Simulation summary

Within r2SCAN, Bi2O3 [P-3m1] is found to have a calculated smallest valence-to-conduction band separation at the same k-point of 1.93 eV and a calculated electronic band gap E_g with SOC included of 1.14 eV. As measured, Bi2O3 (P21/c) has a band gap of 2.9 eV. As measured, Bi2O3 (β, tetragonal, P-421c) has a band gap of 2.58 eV.
Within r2SCAN, SrAu2Si2 [I4/mmm] is found to have a volume per atom of 19.9 Å^3/atom. When SrAu2Si2 (I4/mmm) is measured, the volume is 19.36 Å³/atom (diffraction).